Computed values

crystal  symmetry  case  measured  method  remark  result
Ba3MoO6  No. 12  (100) facet, O termination above Ba, from the bulk band edges  -  DFT-HSE06  -  electron affinity 1.28 eV
Co2Mn0.25V0.75Al  No. 225  random-alloy phase  -  DFT-r2SCAN  -  ⟨d_NN(Co–Mn)⟩ 2.51 angstrom; ⟨d_NN(Co–V)⟩ 2.46 angstrom
InSe2  No. 12  (11-2) facet, 2 Se termination above In, from the bulk band edges  -  r²SCAN+rVV10  -  electron affinity 5.25 eV
SrCa3O4  Pm-3m  Li on Ca's site  -  r²SCAN with HSE06 band edges  further charges may be stable  number of unpaired electrons (q = 0) 1; number of unpaired electrons (q = -1) 0.00
Ga2O3  -  C migration by the interstitial mechanism, β-phase, charge +4  -  DFT-HSE06  this method missed its lab check  migration energy along the [0 1 0] direction 1.45 eV
LaSi5  No. 12  (001) facet, La termination above Si  -  DFT-r2SCAN  -  work function 2.97 eV
bcc Fe  -  (110) facet, Fe termination above Fe  work function 5.12 eV ((110) face)  DFT-r2SCAN  -  work function 4.87 eV
CHKN2  No. 19  (001) facet, H (out of CNH) termination above N, KC, N, K, N, CN (out of CNH) and H, from the bulk band edges  -  DFT-HSE06  -  electron affinity 0.14 eV
Cu2HgGeTe2S2  No. 42  (001) facet, a half-occupied layer of Cu termination above 2 S  -  DFT-r2SCAN  -  work function 5.31 eV
cristobalite-like BPO4  -  fluorine-for-oxygen substitution  -  DD-RSH-CAM  -  (+1/−1) transition level above the valence band 7.50 eV; (+1/−1) transition level below the conduction band 4.92 eV
MgAl2S4  Pnma  Sc on Mg's site  -  r²SCAN with HSE06 band edges  further charges may be stable  number of unpaired electrons (q = +1) 0.00; number of unpaired electrons (q = 0) 1
quartz-type AlAsO4  -  (10-11) facet, a half-occupied layer of Al termination above AlO, from the bulk band edges  -  DFT-HSE06  -  electron affinity 3.98 eV
defect chalcopyrite ZnGa2S4  No. 82  lithium-for-zinc substitution  -  r²SCAN with HSE06 band edges  further charges may be stable  0–0 transition energy for electron capture starting from charge state 0 2.89 eV; E_rel (e⁻ capture at q = 0) 0.59 eV; mean phonon energy ħω for electron capture at q = 0 27 meV; lower-bound estimate of the Huang–Rhys parameter S for electron trapping in charge state 0 21.5; classical barrier for nonradiative electron capture in the 0 charge state 2.25 eV; free-to-bound emission peak (radiative electron capture, initial q = 0) 2.30 eV
Re3S4Br  No. 14  (001) facet, S termination above ReS2  -  DFT-r2SCAN  -  lowest empty surface level below the bottom of the conduction band 0.47 eV; tensile surface stress τ averaged over in-plane directions 0.1 N/m
tetragonal MgF2  -  sulfur-for-fluorine substitution  -  r²SCAN with HSE06 band edges  further charges may be stable  300 K emission peak width (FWHM) for capture of a VBM hole by the -1 charge state 0.76 eV
Ho5Sb3  No. 193  (10-10) facet, Sb termination above Ho  -  r²SCAN+rVV10  -  outward shift δz of outer Sb atoms with respect to mid-slab 0.05 angstrom